Computed values

Formula	Space group	System	experiment	Functional	Result
C5P4	R3c	-	-	r2SCAN+D3(BJ)	reciprocal of the direction-averaged inverse hole effective mass 1.369 m_0
MoIr	P4/mmm	-	-	revTPSS	electronic DOS in a window of about ±0.4 eV centered on the Fermi energy 0.605 states/eV per atom
trigonal Ga2InPSb2	P3m1, No. 156	at 4 GPa	-	rMS-RPBEl	electronic DOS in a window of about ±0.2 eV centered on the Fermi energy 0.079 states/eV per atom
Ba3P2Se8	R-3m	-	-	GGA-PBEsol	E_form -1.04 eV atom⁻¹
cubic SrBaFr2F6	Fm-3m, No. 225	+2% equibiaxial strain in (111), other strain components zero	-	r²SCAN	energy relative to the unstrained structure 5.005 meV/atom; mean biaxial stress (tension positive) 1.606 GPa
tetragonal ZnAuAgGeSe4	I-4, No. 82	-	-	GGA-PBEsol	E_form -0.23 eV atom⁻¹
rhombohedral Al2Y2Se	R-3m, No. 166	-	-	GGA-PBEsol	computed energy gap 0.00 eV
tetragonal gallium phosphate	I-4, No. 82	-	GaPO4 (P3121): volume 12.60 Å³/atom (173 K, diffraction)	SG4	atomic volume 15.3 Å3/atom
chalcopyrite copper gallium sulfide	I-42d, No. 122	(001) in-plane biaxial strain of -0.75%	unstrained CuGaS2 (chalcopyrite, I-42d): band gap 2.4 eV (direct)	HSE	computed energy gap 2.17 eV
tetragonal Li5PO	P4/mmm, No. 123	-	-	MS0	reciprocal of the direction-averaged inverse hole effective mass 0.403 m_0
orthorhombic CuSiSO2	Pmc21, No. 26	at 1 GPa	-	r2SCAN+D3(BJ)	electronic DOS in a window of about ±0.2 eV centered on the Fermi energy 0.297 states/eV per atom; spin polarisation near the Fermi level -72.92 %
orthorhombic Ni2Rh3Ca2B4	Fmmm, No. 69	-	-	r²SCAN	E_form -0.52 eV atom⁻¹